First-principles data

compound & space group & system & method & remark & total magnetic moment per atom [μ_B/atom] & expt. \\
\hline
MnCoB2 & Pmc21 & - & r2SCAN & - & 0.58 & Co0.5Mn0.5B (alloy, Pnma): saturation moment per atom = 0.4245 μB (VSM) \\
Mg1 S8 V4 & F$\bar{4}$3m, #216 & (001) surface plane, slab thickness = 14.6 Å & PBEsol & - & 0.45 & - \\
Fe3 Ni2 Pd3 & Cmmm, #65 & - & LAK & - & 1.50 & - \\
Hf1 Mo2 O12 Ti1 Zr2 & P1, #1 & - & vdW-DF & - & 0.22 & - \\
Ru1 Ti3 Zn2 & - & film with its surfaces parallel to the (101) planes, ~9 Å slab cut parallel to {310} of the cubic parent structure, with Nb occupying the outermost Ti sites & HSE06 & - & 0.13 & - \\
C1 Fe2 Sc2 Sn2 & C2/m, #12 & - & HSE06 & - & 0.84 & - \\
Fe1 Pd8 & I4/mmm, #139 & - & r2SCAN+rVV10 & - & 0.70 & - \\
NpB12 & Fm-3m & (001) surface, 7.4 Å film & PBEsol+SOC & doubtful & 0.16 & - \\
Mn2Al2SiGe & Imma & - & PBEsol & - & 0.53 & - \\
TiV5Co5Ir & Cm & - & r2SCAN & - & 0.89 & - \\
Au3 Mn1 & - & film with its surfaces parallel to the (100) planes, ≈8 Å thick, Au → Pd substitution at the outermost Au sites & r2SCAN & - & 1.19 & - \\
Zr6FeCo5 & Cmmm & - & PBEsol+SOC & - & 0.38 & - \\